Calculated properties

HSE predicts that BAl6P2As5 (Imm2, no. 44) (biaxial ε_∥ = -0.5%, (001) plane) has a calculated band gap of 1.46 eV.
r²SCAN predicts that Hf2NbMo3 (R-3m, no. 166) (biaxial ε_∥ = -2%, (0001) plane) has an atomic volume of 18.0 Å³/atom.
DFT-LDA predicts that LiZrRhSi (F-43m, no. 216) has an enthalpy of formation of -0.87 eV/atom.
DFT-LDA gives Cu3Au-type Ni3In (+4.5% shear deformation between [001] and [110]) a calculated band gap of 0.00 eV. Measurements on unstrained Ni3In (P63/mmc) find a band gap of 0 eV (a metal, no gap).
MACE-MPA-0 (machine-learned potential) predicts that CaCoNi2Ga4 (R-3m, no. 166) has a G_H of 41.65 GPa, an isotropic Young's modulus in the Voigt–Reuss–Hill (VRH) scheme of 106.7 GPa, an elastic constant C11 of 172.0 GPa, an elastic constant C12 of 65.28 GPa, an elastic constant C13 of 42.27 GPa and an elastic constant C33 of 111.6 GPa.
BEEF-vdW gives W2Ti3Hf2N7 (R3m, no. 160) a calculated band gap of 0.00 eV.
PET-OMat-S (machine-learned potential) gives Rb2PbTe2 (Ibam, no. 72) (biaxial ε_∥ = +0.75%, (001) plane) an E_strain of 0.411 meV per atom and a mean biaxial stress (tension positive) of 0.178 GPa.
optB88-vdW predicts that HfNiGa (P-62m, no. 189) has a density of states N(E) averaged over approximately E_F ± 0.2 eV of 0.345 states/eV per atom.
PET-OMAD-S+D3(BJ) (machine-learned potential) gives Sn2N2BrI (Pmm2) an incompressibility of 48 GPa.
r²SCAN predicts that WCo3 (Pm-3n, no. 223) (ferromagnetic) has an atomic volume of 11.8 Å³/atom. As measured, WCo3 (P63/mmc) has a volume of 11.69 Å³/atom (diffraction).
HSE predicts that RuP (Immm, no. 71) has an atomic volume of 13.3 Å³/atom.
HSE predicts that Ti4C3 (R-3m, no. 166) has a calculated band gap of 0.00 eV.